Computed values

cubic magnesium telluride (MgTe) (space group #216), +2% axial strain in the [110] direction by PBEsol -> calculated energy gap 2.27 eV; vs lab value: unstrained MgTe (zincblende, F-43m): band gap = 3.4 eV (direct, low temperature)
trigonal ordered Mg0.25Hg0.5Zn0.25Te (space group #156) by GW (G0W0 from r2SCAN) -> calculated energy gap 0.84 eV
NaTbO2 (space group I41/amd), -1% biaxial strain in the (001) plane by PBEsol -> calculated energy gap 0.18 eV
tetragonal Ge2Si (space group #141), (110) plane strained biaxially by -1% by GFN1-xTB (tight binding) -> calculated energy gap 0.27 eV
tetragonal BaPt2As2 (space group #139) by HSE06 -> calculated energy gap 0.00 eV
rhombohedral AlYO3 (space group #148) by DD-PBE0 -> calculated energy gap 7.24 eV
4H-tin disulfide, +2.25% [1-100]/[11-20] shear strain by HSE06+D3 -> calculated energy gap 2.18 eV; vs lab value: unstrained SnS2 (4-layer polytype, P63mc): band gap = 2.22 eV (optical absorption)
monoclinic ordered Ta0.5Nb0.5Mo (space group #12) by AM05 -> calculated energy gap 0.00 eV
tetragonal RbLiWO4 (space group #82), uniaxial ε_[001] = -3.6%, ε_⊥ = 0 by HSE06 -> calculated energy gap 6.55 eV
wurtzite zinc sulfide (space group #186), +6.75% [0001]/[11-20] shear strain by HSE06 -> calculated energy gap 3.17 eV; vs lab value: unstrained ZnS (2H, P63mc): band gap = 3.91 eV (2 K, gap at Gamma)
trigonal Ni2AuSn2 (space group #156), under 3 GPa pressure by LDA -> calculated energy gap 0.00 eV
tetragonal Ca2TiO4 (space group #139) by PBEsol+U -> calculated energy gap 2.33 eV